VHfN$_2$ (space group P4/mmm, No. 123), spins ferromagnetic by DFT-r2SCAN => density of electronic states g(E) within roughly 0.4 eV on either side of the Fermi level 0.394 states/eV per atom, spin polarization ratio near the Fermi energy 49.52 %, maximum local spin moment 1.884 Bohr magnetons
MnO2 (space group Pa-3) by DFT-PBEsol => density of electronic states g(E) within roughly 0.4 eV on either side of the Fermi level 0.333 states/eV per atom, spin polarization ratio near the Fermi energy 21.48 %, maximum local spin moment 2.784 Bohr magnetons; vs measured: MnO2 (P42/mnm): ordered moment = 2.34 μB (for Mn)
Ga$_2$Ni$_9$Nb (space group P4/mmm, No. 123), +2% biaxial strain in the (001) plane by DFT-PBE (remark: doubtful: the average over energy may be far from the value at the Fermi level itself, and can even change the other way) => density of electronic states g(E) within roughly 0.4 eV on either side of the Fermi level 0.550 states/eV per atom
Sn$_6$Mn$_6$Hf (space group P6/mmm, No. 191), spins alternating (10-11) planes by DFT-PBE => density of electronic states g(E) within roughly 0.4 eV on either side of the Fermi level 0.925 states/eV per atom, maximum local spin moment 2.955 Bohr magnetons, energy difference ΔE with respect to the ferromagnetically initialised state 154.3 meV per Mn atom; vs measured: Sn6Mn6Hf (P6/mmm): ordered moment = 2.18 μB (powder, for Mn, 2 K, neutron diffraction)
Al$_8$CuRh$_2$Ti (space group Cmmm, No. 65), +3% uniaxial strain along [001] by DFT-PBEsol => density of electronic states g(E) within roughly 0.4 eV on either side of the Fermi level 0.391 states/eV per atom
tungsten trisulfide (space group P6/mmm, No. 191) by SCAN => density of electronic states g(E) within roughly 0.4 eV on either side of the Fermi level 0.497 states/eV per atom
ordered Sn$_{0.5}$Si$_{2.5}$Ge$_2$C (space group Cm, No. 8), +1.6% uniaxial strain along [100] by DFT-PBE => density of electronic states g(E) within roughly 0.4 eV on either side of the Fermi level 0.071 states/eV per atom, E(ε) − E(0) 1.864 meV per atom, uniaxial stress (+ tensile, − compressive) 2.054 GPa
ordered W$_{0.5}$Mo$_{0.5}$Al$_5$ (space group P312, No. 149) by DFT-r2SCAN => density of electronic states g(E) within roughly 0.4 eV on either side of the Fermi level 0.176 states/eV per atom
ReW$_{3}$Se$_{4}$Te$_{4}$ (space group P3m1) by r²SCAN+rVV10 => density of electronic states g(E) within roughly 0.4 eV on either side of the Fermi level 0.167 states/eV per atom, spin polarization ratio near the Fermi energy 59.62 %
Au3InSn4 (space group P-3m1) by PW91 => density of electronic states g(E) within roughly 0.4 eV on either side of the Fermi level 0.408 states/eV per atom
NiCo$_5$Fe$_6$ (space group Cmmm, No. 65) by DFT-PBE => density of electronic states g(E) within roughly 0.4 eV on either side of the Fermi level 0.858 states/eV per atom, spin polarization ratio near the Fermi energy -65.22 %, maximum local spin moment 2.778 Bohr magnetons
AgAuCo2In8 (space group P422) by DFT-PBE (remark: doubtful) => density of electronic states g(E) within roughly 0.4 eV on either side of the Fermi level 0.666 states/eV per atom